First-principles data

| Formula | Space group | lab value | Functional | K0 [GPa] |
|---|---|---|---|---|
| hafnium silicon selenide | P4/nmm, tetragonal | - | r²SCAN | 50 |
| palladium cobaltate delafossite | - | bulk modulus 224 GPa (3-layer polytype, powder, high-pressure XRD to 10 GPa) | PBE | 202 |
| Na3CuZn2As3 | P-62m | - | r²SCAN+rVV10 | 42 |
| rock-salt lead selenide | - | bulk modulus 54.1 GPa | r²SCAN+rVV10 | 54 |
| MgMnO₃ ilmenite | - | - | r²SCAN+U | 181 |
| lithium superoxide | R3̄m, rhombohedral | - | r²SCAN+rVV10 | 65 |
| CaBe4SiAs2 | R-3m | - | r²SCAN+rVV10 | 84 |
| quaternary Heusler TiFeCoAl | - | - | r²SCAN | 207 |
| LaPdSn | P-62m | - | r²SCAN | 88 |
| TiPt | Cmcm, orthorhombic | - | PBE | 183 |
| LuCuTe₂ | P3m1, trigonal | - | r²SCAN | 56 |
| CsAu₂Hg₂ | I4/mmm, tetragonal | - | r²SCAN+rVV10 | 44 |
| dinickel silicide | P6̄2m, hexagonal | Ni2Si (orthorhombic Pbnm, Pnma): bulk modulus 147 GPa (x-ray diffraction) | PBE | 194 |
| bismuth ferrite | R3̄, rhombohedral | BiFeO3 (R3c): bulk modulus 100 GPa (powder, synchrotron XRD in a diamond anvil cell at room temperature) | r²SCAN+U | 35 |
| YBe2B2 | I4/mmm | - | r²SCAN | 148 |
| Pb2HfMoO6 | P-1 | - | r²SCAN+U | 167 |
| GdLuAl₂ | P4/mmm, tetragonal | - | r²SCAN | 67 |
| Cs2BeSiO4 | C2 | - | r²SCAN+rVV10 | 43 |
| Gd₃Ag₂In | P3̄m1, trigonal | - | r²SCAN | 63 |
| Ta₃Ir₁₃P₂ | P4/mmm, tetragonal | - | r²SCAN | 326 |
| CaAl2Se4 | Fd-3m | - | r²SCAN | 62 |
| ZrCuSiP | P4/nmm, tetragonal | - | PBE | 140 |
| TbPd₄In₃ | Im3̄m, cubic | - | PBE | 105 |
| HfFeCo | Imma, orthorhombic | - | r²SCAN | 167 |
| Gd2Rh6B | Fm-3m | - | r²SCAN | 186 |
| uranium nitride bromide | P4/nmm, tetragonal | - | r²SCAN+rVV10 | 49 |
| ZrHg₂GeTe | P4/nmm, tetragonal | - | r²SCAN | 36 |
| NiPdPtGe | Fmmm, orthorhombic | - | r²SCAN | 198 |
| RhPtAg₂Cd₄ | P4/mmm, tetragonal | - | r²SCAN+rVV10 | 119 |
| CsLaCdTe₃ | Cmcm, orthorhombic | - | r²SCAN+rVV10 | 20 |
| YAuPb | F4̄3m, cubic | - | r²SCAN | 80 |
| tantalum dioxyfluoride | P4/mmm, tetragonal | TaO2F (Pm-3m): bulk modulus 36 GPa | r²SCAN+rVV10 | 195 |